Simulation summary

We ran BEEF-vdW on rhodochrosite (MnCO3) (R-3c) and found that its Mn spin moment is 4.28 μB. Experimentally, it has an ordered moment of 5 μB (calcite, for Mn).

When K6Yb3P5S20 (C2/c) is calculated with r2SCAN+D3, the formation energy per atom is -1.17 eV/atom.

We ran HSEsol on delta-AlO(OH) (Pmn21) and found that its cell volume per atom is 6.9 Å³/atom. Experiment gives it a volume of 7.05 Å³/atom (diffraction).

We ran rVV10 on MgBr2 (P-3m1) and found that its formation energy per atom is -1.51 eV/atom. Experiment gives it a formation enthalpy of -524.3 kJ/mol (hexagonal, 298 K).